Calculated properties

r²SCAN predicts that rhombohedral ZnAg$_{4}$Mg$_{2}$Sr [R$\bar{3}$m] has a formation energy from the elements of -0.14 eV per atom.

r²SCAN gives Ni3AgSi6 [R-3m] a formation energy from the elements of -0.29 eV per atom.

r²SCAN gives Ba2EuPaO6 [P21/c] a formation energy from the elements of -3.45 eV per atom.

r²SCAN gives orthorhombic Al$_{2}$YbSe$_{4}$ [Cccm] a formation energy from the elements of -1.36 eV per atom.

r²SCAN+rVV10 gives orthorhombic La$_{4}$AsP$_{3}$ [Cmmm] a formation energy from the elements of -1.82 eV per atom.

r²SCAN gives monoclinic Bi$_{2}$PtNiSc$_{2}$ [Pm] a formation energy from the elements of -0.87 eV per atom.

r²SCAN+rVV10 gives monoclinic Ga$_{2}$Cs$_{2}$As$_{2}$O [C2/m] a formation energy from the elements of -1.02 eV per atom.

r²SCAN+rVV10 gives (C4H4N2)(C6H2O4Cl2) [P-1] a formation energy from the elements of -0.28 eV per atom.

r²SCAN gives rhombohedral Al$_{4}$Ir$_{2}$RhLa [R$\bar{3}$m] a formation energy from the elements of -0.95 eV per atom.

r²SCAN predicts that orthorhombic PdCs$_{2}$ClF$_{3}$ [Amm2] has a formation energy from the elements of -2.20 eV per atom.

r²SCAN gives tetragonal TaNaO$_{3}$ [P4/mbm] a formation energy from the elements of -2.89 eV per atom. Experimentally, TaNaO3 (orthorhombic perovskite, Pnma) has a formation enthalpy of -1378 kJ/mol (powder, 298 K, oxide melt solution calorimetry with thermochemical cycle).

r²SCAN predicts that cubic ZnPdRhY [F$\bar{4}$3m] has a formation energy from the elements of -0.69 eV per atom.